DFT results

Q: What does PBEsol give for rhombohedral ZnCd3C4N8 (space group R-3m, #166)?
A: The static dielectric constant is 14.3.

Q: What does r²SCAN-L give for BaMgPd2In2 (space group P-3m1)?
A: The volume is 24.9 Å³ per atom.

Q: What does PET-OMAD-S+D3(BJ) (machine-learned potential) give for tetragonal scheelite BiVO4 (space group I41/a, #88) (+3% biaxial strain in the (110) plane, other dimensions held)?
A: The energy relative to the unstrained cell is 19.66 meV/atom and the mean in-plane stress, positive in tension is 7.679 GPa.

Task: estimate the r2SCAN result for SiO2 (space group Pna21).
Answer: calculated band gap 6.45 eV
As measured, SiO2 (phase not stated) has a band gap of 9.0 eV (300 K).

Task: estimate the r2SCAN result for monoclinic Cd5S2SeTe2 (space group C2/m, #12).
Answer: density of states within about 0.2 eV of the Fermi level 0.097 states/eV per atom

Task: estimate the HSE06 result for monoclinic Li2AgPSeS3 (space group Cm, #8) (remark: doubtful: it includes the strain energy of another functional's geometry).
Answer: energy of mixing from Li2AgPS4 and Li2AgPSe4 in the I-42m structure 2.485 meV/atom

Q: What does HSE06+D3 give for trigonal AsSeCl (space group P3m1, #156) (at 3 GPa)?
A: The calculated smallest direct gap is 1.579 eV.

Task: estimate the r²SCAN+D3(BJ) result for rhombohedral SnS2 (tin sulfide) (space group R-3m, #166) (+1.6% biaxial strain in the (0001) plane, other dimensions held) (remark: without LO-TO splitting).
Answer: highest zone-center phonon 350 cm⁻¹
Experimentally, unstrained SnS2 (P-3m1) has a highest zone-centre phonon of 339 cm⁻¹ (single crystal, room-temperature far-infrared reflectivity).